Computed values

* Ni8Rh3Pd2H5 [C2/m]: r2SCAN density 9.70 g cm⁻³, decomposition energy (negative if stable) 100 meV/atom, crystal binding energy relative to isolated atoms 4.01 eV atom⁻¹, N(E$_F$) 0.83 per eV per atom
* NO$_3$I [#19]: r2SCAN+rVV10 formation enthalpy -0.12 eV atom⁻¹
* NaAl(CO3)2 [R-3c]: r2SCAN mean atomic volume 9.8 Å3/atom
* Ti5CuP2 [Cmcm]: r2SCAN mean atomic volume 14.7 Å3/atom
* Er$_2$Cr$_4$O$_{15}$ [#147], element: Li: the filling of voids (a learned potential's choice of filling) inserted Li per f.u. 1
* Fe2Al3S7 [P1]: HSE06 computed E$_g$ 2.10 eV
* KFeO$_2$ [#19], transition: Néel: r2SCAN+U fit to orders, Monte Carlo T_N from exchange constants fitted to spin-configuration energies 809 K; vs measured: KFeO2 (Pbca): Néel temperature 983 K
* BaBi$_2$O$_6$ [#162]: HSE06 computed E$_g$ 2.85 eV; vs measured: optical gap 1.93 eV (diffuse reflectance)
* CsLiPt [#129]: r2SCAN formation enthalpy -0.23 eV atom⁻¹
* Li$_2$BaGeS$_4$ [#121]: HSEsol computed E$_g$ 3.11 eV; vs measured: band gap 3.66 eV (powder)
* NiRuSe$_4$ [#14]: r2SCAN formation enthalpy -0.42 eV atom⁻¹
* Li$_2$GdBiI$_6$ [#11]: r2SCAN+D4 density 5.13 g cm⁻³, decomposition energy (negative if stable) 51 meV/atom, N(E$_F$) 0.00 per eV per atom
* MnThV$_2$O$_8$ [#119]: r2SCAN+U net magnetic moment μ 0.00 Bohr magnetons per atom
* MgGaSiN$_3$ [#9]: HSE06 mean atomic volume 10.8 Å3/atom
* 4H-BaMnO$_3$: r2SCAN+U mean atomic volume 12.7 Å3/atom; vs measured: BaMnO3 (R-3m): volume 12.93 Å³/atom (diffraction)
* Pb2(C2O4)Cl2 [C2/m]: HSE06 formation enthalpy -1.22 eV atom⁻¹
* Hg3O(SO4) [Cm], no spin: r2SCAN density 7.62 g cm⁻³, crystal binding energy relative to isolated atoms 2.91 eV atom⁻¹
* YAg$_2$BiSe$_4$ [#166]: r2SCAN+rVV10 net magnetic moment μ 0.00 Bohr magnetons per atom
* P$_4$N$_3$Cl$_{11}$ [#1]: r2SCAN+D4 net magnetic moment μ 0.00 Bohr magnetons per atom
* K$_5$BeO$_3$I [#46]: HSE06 computed E$_g$ 2.85 eV
* NiHfCl$_6$ [#148]: r2SCAN+U density 4.07 g cm⁻³, decomposition energy (negative if stable) 67 meV/atom
* Na$_2$NiF$_4$ [#14]: r2SCAN+U net magnetic moment μ 0.00 Bohr magnetons per atom
* ZrPtGe [#62]: r2SCAN+rVV10 mean atomic volume 17.0 Å3/atom; vs measured: volume 16.91 Å³/atom (295 K, diffraction)
* V$_5$Ge$_3$B [#193]: PBE computed E$_g$ 0.00 eV